When triclinic Al8In3MnSb12 [P1] is calculated with r2SCAN+rVV10, the V/N is 30.5 Å3/atom.
When orthorhombic ISeTb [Pmmn] is calculated with rev-vdW-DF2, the V/N is 35.1 Å3/atom.
We ran r²SCAN on Ti3In [P21/m] and found that its V/N is 18.3 Å3/atom.
We ran r2SCAN+rVV10 on hexagonal Br2HgKNO3 [P63/mmc] and found that its V/N is 22.8 Å3/atom.
We ran r2SCAN+rVV10 on orthorhombic Al2SeTe2 [Imm2] and found that its V/N is 29.8 Å3/atom.
We ran r2SCANh on monoclinic Ag24NbS32Sb7 [Cm] and found that its V/N is 24.1 Å3/atom.
We ran r²SCAN on tetragonal BNiTa4 [P4/mcc] and found that its V/N is 14.5 Å3/atom.
When A-site-ordered perovskite Cu3Fe4HoO12 [Im-3] is calculated with r²SCAN, the V/N is 9.6 Å3/atom. In experiments on it, the volume is 9.78 Å³/atom (300 K, diffraction).
We ran r2SCAN+rVV10 on trigonal S2SeTl6 [P31m] and found that its V/N is 29.5 Å3/atom.
When orthorhombic HgO6Ta2 [Pbcn] is calculated with r2SCAN+rVV10, the V/N is 12.7 Å3/atom.
When orthorhombic Pb5Cu2(CO3)(SO4)3(OH)6 [Pmn21] is calculated with r²SCAN, the V/N is 12.6 Å3/atom. When it is measured, the volume is 12.39 Å³/atom (diffraction).
When Sc3Ir2Ge3 [Cmcm] is calculated with r²SCAN, the V/N is 17.7 Å3/atom.
When orthorhombic AlNb12Sn3 [Pmmm] is calculated with r²SCAN, the V/N is 18.4 Å3/atom.
When hexagonal Ga5Mg [P6/mmm] is calculated with r2SCAN+rVV10, the V/N is 19.2 Å3/atom.
We ran r2SCAN+rVV10 on RhSiS3 [R-3] and found that its V/N is 18.4 Å3/atom.
When rhombohedral AlZn3Zr2 [R-3m] is calculated with r²SCAN, the V/N is 16.8 Å3/atom.